Computed values

[PBE+D3(BJ)] GaAl3O6 (space group R3), +3% uniaxial strain along [0001], other dimensions held: computed smallest direct gap = 4.489 eV; vs experiment: GaAl3O6 (alloy, R-3c): band gap 7.88 eV (film, XPS energy-loss onset)
[r²SCAN] WMoSe2S2 (space group P-6m2) (remark: doubtful: it includes the strain energy of another functional's geometry): formation energy = -0.78 eV/atom
[GW (G₀W₀@PBE)] Mg2PCl (space group P3m1): computed smallest direct gap = 2.856 eV
[GGA-PBE] SiC (space group P63/mmc), uniaxial strain ε = -2% along [11-20]: lowest optical phonon at the zone centre (negative if imaginary) = 151.8 cm⁻¹
[LDA] Li2BiF5 (space group I4/m) (remark: doubtful: the cell may not be fully relaxed): lattice constant a = 7.180 Å, lattice constant c = 4.634 Å, density = 4.419 g/cm³
[GGA-PBE] TiZrO4 (space group Pc), keeping the HfZrO4 lattice: mean distance to the nearest neighbour = 1.960 Å, mean distance from the Ti site to its 7 nearest neighbours = 2.166 Å
[mBJ] BiSbO4 (space group Cmmm): hole mass (harmonic mean over directions) = 0.822 m_e
[HSE06@PBE] SrSn6N8 (space group Imm2): computed smallest direct gap = 2.760 eV
[GGA-PBE] Ga3AlSb4 (space group Amm2), uniaxial strain ε = +1% along [010]: energy relative to the unstrained cell = 0.630 meV/atom, uniaxial stress, positive in tension = 0.702 GPa
[PBE+D3(BJ)] In2SeS (space group R3m) (remark: without LO-TO splitting): highest zone-center phonon frequency = 264 cm-1
[PBE+U] K3Fe2ZnF9 (space group P4/mmm): lattice constant a = 4.208 Å, lattice constant c = 12.30 Å
[PBE+D3(BJ)] SnMo2VS8 (space group P-6m2): density = 4.707 g/cm³, mean distance to the nearest neighbour = 2.435 Å, lattice constant a = 3.262 Å, lattice constant c = 23.67 Å, mean distance from the Sn site to its 6 nearest neighbours = 2.515 Å
[GGA-PBEsol] Zr2Nb2Si3Ge (space group Pm): mean distance from the Zr site to its 12 nearest neighbours = 2.951 Å
[rev-vdW-DF2] fluorite-type Al2Cu (space group Fm-3m): formation energy = -0.21 eV/atom; vs experiment: Al2Cu (I4/mcm): formation enthalpy -9.75 kcal/mol (298 K)
[GGA-PBEsol] α-cristobalite-type CO2, external pressure of 9 GPa: computed smallest direct gap = 6.647 eV
[r²SCAN] CdMnO2 (space group C2/m): net magnetic moment = 0.00 μB/atom
[PBE0@PBE] ZrS2, isolated sheet: ionization energy = 7.26 eV
[LDA] SnGe3 (space group P-4m2): formation energy = 0.04 eV/atom
[GGA-PBE] LiFeSnO4 (space group C2), on the lattice of LiFeTiO4: mean distance to the nearest neighbour = 1.972 Å, mean distance from the Sn site to its 6 nearest neighbours = 2.020 Å
[GGA-PBE] ErMn2In2Al8 (space group Cmcm): lattice constant a = 9.144 Å, lattice constant b = 10.81 Å, lattice constant c = 9.074 Å
[r²SCAN+rVV10] NiSi2 (space group Fm-3m): density of states within about 0.2 eV of the Fermi level = 0.271 states/eV per atom, mean Fermi velocity = 6.701 10⁵ m/s
[r²SCAN] Ta5TiC6 (space group C2/m), ε_biax = +1.5% in the (001) plane: lattice constant a = 16.58 Å, lattice constant b = 3.196 Å, lattice constant c = 5.407 Å, density = 12.63 g/cm³, mean distance to the nearest neighbour = 2.228 Å, shortest distance from Ti to its first shell of neighbours = 2.225 Å
[HSE06@PBE] In2GeSiO7 (space group Cm): computed band gap = 4.16 eV
[EAM (force field)] PtAu (space group R-3m): volume = 16.0 Å³/atom